First-principles data

[PBEsol] tetragonal GaCuPd4P (P4/mmm): volume per atom = 14.1 Å3/atom
[PET-MAD-S 1.6 (machine-learned potential)] tetragonal Cd4Sr (I4/mmm) (remark: doubtful: it relaxed to a cell whose proportions differ from the given one's by over 8%): bulk modulus = 41 GPa
[vdW-DF2] trigonal Re3Se4Te2 (P-3m1): ΔE_f = 0.15 eV atom⁻¹
[MACE-MPA-0 (machine-learned potential)] orthorhombic GaVTa (Imma), (100) biaxial strain, ε_∥ = +1%, ε_⊥ = 0 (remark: without LO-TO splitting): maximum zone-center phonon frequency (no LO-TO splitting) = 275 cm^-1
[r2SCAN] orthorhombic IrCo3Ti4La2 (Amm2): calculated density = 7.634 g/cm3, mean NN distance = 2.603 Å, a = 5.971 Å, b-axis lattice constant = 5.972 Å, lattice parameter c = 10.23 Å, mean separation ⟨d⟩ between iridium and its 5 closest neighbors = 2.554 Å
[PBEsol+SOC] hexagonal SnRe3Ge2 (P6/mmm), same cell size and shape as Mn3SnGe2: density of states N(E) averaged over approximately E_F ± 0.2 eV = 0.767 states/eV per atom
[LDA] orthorhombic NbTaCN (Pmm2), same cell size and shape as TaWCN: density of states N(E) averaged over approximately E_F ± 0.2 eV = 0.466 states/eV per atom, average Fermi velocity = 4.152 10⁵ m/s
[PBEsol+SOC] orthorhombic Ni4CoMn (Pmm2), 20 GPa: theoretical band-gap energy = 0.00 eV
[DD-RSH-CAM] orthorhombic MgGeAsP (I2_12_12_1): theoretical band-gap energy = 1.99 eV
[r2SCAN] orthorhombic Al7Cu (Pmmm): volume per atom = 15.3 Å3/atom
[PET-OMat-S (machine-learned potential)] monoclinic Al5Nb3As (C2): Voigt–Reuss–Hill shear modulus = 57.78 GPa, E_VRH = 149.6 GPa, ν (Hill average) = 0.295, longitudinal wave velocity of the polycrystalline aggregate = 6.062 km s⁻¹, isotropic aggregate V_S = 3.270 km s⁻¹, Debye temperature from elastic wave velocities = 425.3 K
[r2SCAN] tetragonal Ni2HfSi2 (I4/mmm): ΔE_f = -0.77 eV atom⁻¹
[HISS] orthorhombic Cd2Be2STe3 (Pmm2) (remark: without LO-TO splitting): maximum zone-center phonon frequency (no LO-TO splitting) = 510 cm^-1
[HSE06] tetragonal Bi2Ba5OTe (P4/mmm): lowest Γ-point phonon frequency excluding acoustic modes (imaginary reported as negative) = -46.48 cm^-1
[vdW-DF2] monoclinic PbGeS2Se2 (C2/m): volume per atom = 26.5 Å3/atom
[PBEsol] Be3SO2 (Cmc21): bulk modulus = 162 GPa
[r2SCAN] rhombohedral BiAl2LiO6 (R3): maximum zone-centre phonon frequency ω_max of the modelled cell = 713.6 cm^-1
[PBEsol] tetragonal In2AlMg (I-4m2), (001) biaxial strain, ε = +1.5% (remark: doubtful): strain-induced change in total energy = 2.071 meV atom⁻¹
[r2SCAN] monoclinic ZnAgCd2 (Pm): bulk modulus = 76 GPa
[LDA] rhombohedral Zr3Te2Se (R32): maximum zone-centre phonon frequency ω_max of the modelled cell = 242.2 cm^-1, energy of mixing ΔE_mix (reference states: ZrTe and ZrSe, both in space group P-6m2) = 44.75 meV atom⁻¹
[PET-OMat-S+D3(BJ) (machine-learned potential)] In3GaAlAs5 (Cm): ΔE_f = -0.23 eV atom⁻¹
[PBEsol] trigonal Zn2BeCaS4 (P3m1): ΔE_f = -1.03 eV atom⁻¹
[HSE06] tetragonal AlGa4N4As (I-4m2): ΔE_f = -0.49 eV atom⁻¹
[r2SCAN] YVB4 (P6/mmm): calculated density = 5.243 g/cm3, mean NN distance = 2.025 Å, a = 3.087 Å, lattice parameter c = 7.024 Å, Y-site bond length averaged over the 12 nearest neighbours = 2.685 Å
[r2SCAN] tetragonal In2V5Nb (I4/mmm): volume per atom = 15.8 Å3/atom
[r2SCAN] monoclinic Ti4Sc2C3 (C2/m): ΔE_f = -0.70 eV atom⁻¹
[MACE-MPA-0 (machine-learned potential)] tetragonal CuAu2 (I4/mmm): volume per atom = 16.1 Å3/atom
[PBEsol] Ca2Cu3Sb (R-3m): lowest Γ-point phonon frequency excluding acoustic modes (imaginary reported as negative) = 99.02 cm^-1, phonon resistivity ρ_ph perpendicular to c at T = 300 K = 40.60 micro-ohm cm, phonon-induced electrical resistivity in the c direction at 300 K = 15.92 micro-ohm cm, electron-phonon coupling parameter = 0.376, electronic mean free path at T = 300 K = 6.444 nm
[r2SCAN+SOC] trigonal PtTiSSe3 (P3m1): density of states N(E) averaged over approximately E_F ± 0.2 eV = 0.228 states/eV per atom
[MACE-MPA-0 (machine-learned potential)] trigonal Ca2NH (P-3m1): volume per atom = 16.9 Å3/atom [experiment: Ca2NH (Fd-3m): volume = 16.28 Å³/atom (293 K, diffraction)]
[HSE12s] B2 MnRh (remark: doubtful): volume per atom = 14.9 Å3/atom [experiment: volume = 14.10 Å³/atom (diffraction)]
[PET-OMat-S (machine-learned potential)] trigonal ThNa2As2 (P-3m1): C44 = 26.17 GPa, ν (Hill average) = 0.236, longitudinal wave velocity of the polycrystalline aggregate = 3.822 km s⁻¹, isotropic aggregate V_S = 2.245 km s⁻¹, Debye temperature from elastic wave velocities = 247.7 K